First-principles data

Task: estimate the DFT-PBEsol result for Zn4VN4 [P-43m] (at 2.5 GPa).
Answer: net magnetic moment 0.11 μB/atom

Task: estimate the DFT-PBE result for L12 Ni3Fe [Pm-3m] (+2% biaxial strain in the (001) plane).
Answer: net magnetic moment 1.22 μB/atom
When unstrained Ni3Fe (Pm-3m) is measured, the saturation moment per atom is 1.183 μB (magnetic induction).

Task: estimate the PBE+U result for the Eu-Pt-Ga compound EuPtGa [Pnma, No. 62].
Answer: net magnetic moment 2.40 μB/atom

Q: What does PBE+D3(BJ) give for ordered VSnS3.5Se0.5 [P3m1, No. 156]?
A: The net magnetic moment is 0.18 μB/atom.

Task: estimate the DFT (r2SCAN) result for the sodium nickel tantalum oxide NaNiTaO4 [P4_322, No. 95].
Answer: net magnetic moment 0.29 μB/atom

Task: estimate the optB88-vdW result for Heusler MnNi2Ge [Fm-3m, No. 225].
Answer: net magnetic moment 0.93 μB/atom

Task: estimate the revTPSS result for the manganese nickel phosphide MnNiP [P-62m, No. 189] ((0001) in-plane biaxial strain of -3.6%).
Answer: net magnetic moment 0.72 μB/atom

Task: estimate the DFT-PBEsol result for SrFeCO2 [P4/mmm, No. 123] (under uniaxial strain of -3% in the [001] direction).
Answer: net magnetic moment 0.33 μB/atom

Task: estimate the PW91 result for the Fe-In compound Fe3In [Pm-3m, No. 221].
Answer: net magnetic moment 1.77 μB/atom

Q: What does DFT (LDA) give for Bi2RuVO6 [P4/mmm]?
A: The net magnetic moment is 0.05 μB/atom.

Q: What does DFT-PBEsol give for the Pr-Pt-In compound PrPt4In [F-43m, No. 216] ((001) in-plane biaxial strain of +0.5%)?
A: The net magnetic moment is 0.33 μB/atom.

Task: estimate the LAK result for the Ti-Fe compound TiFe3 [P4/mmm, No. 123] (remark: doubtful).
Answer: net magnetic moment 1.36 μB/atom